We ran DFT (r2SCAN) on a sheet of NbTeSe and found that its min. optical phonon freq. at Γ (imag. as negative) is -139.1 cm-1.
We ran DFT (PBEsol) on PtLi<sub>2</sub> (P6<sub>3</sub>/mmc) and found that its V/N is 13.1 Å3/atom. Experiment gives PtLi2 (P6/mmm) a volume of 13.52 Å³/atom (diffraction).
We ran DFT (PBEsol) on Au<sub>5</sub>Sb (R32) ((0001) biaxial strain, ε = +1.6%) and found that its V/N is 18.3 Å3/atom.
We ran rev-vdW-DF2 on GeGa<sub>4</sub>Te<sub>7</sub> (P-3m1) and found that its DOS within ~0.4 eV of E<sub>F</sub> is 0.463 states/eV per atom.
When VMnO<sub>3</sub> (R3c) is calculated with LAK, the calculated band gap is 0.00 eV.
We ran DFT (PBEsol) on Ti<sub>2</sub>ScYO<sub>7</sub> (C2) (-2% axial strain in the [100] direction) and found that its V/N is 13.7 Å3/atom.
We ran DFT (PBE) on AuSbS<sub>2</sub> (C2/c) (in the AgSbS<sub>2</sub> lattice) and found that its electron effective mass is 0.41 mₑ.
We ran MACE-MPA-0 (machine-learned potential) on ZnMg<sub>2</sub>O<sub>3</sub> (C2/m) and found that its ΔE relative to the C2/m ordered structure (50% unlike pairs) is 6.520 meV per atom.
When Zr<sub>3</sub>HfS<sub>8</sub> (I-42m) (external pressure of 0.5 GPa) is calculated with HSE06@PBE, the calculated band gap is 2.04 eV.
When W<sub>3</sub>GeSi<sub>5</sub> (Fmm2) (external pressure of 4 GPa) is calculated with DFT (PBE), the V/N is 13.7 Å3/atom.
We ran DFT (PBEsol) on Mg<sub>4</sub>CaBaAs<sub>4</sub> (P2/m) ((001) biaxial strain, ε = -2.4%) (remark: doubtful) and found that its mean high-frequency relative permittivity is 9.455 and its direction-averaged n(0) is 3.075.
We ran DFT (PBEsol) on m-lanthanum orthoniobate (+1% biaxial strain in (010), no Poisson relaxation) and found that its energy difference ΔE with respect to the unstrained lattice is 2.651 meV per atom and its mean in-plane normal stress in the tension-positive convention is 3.209 GPa.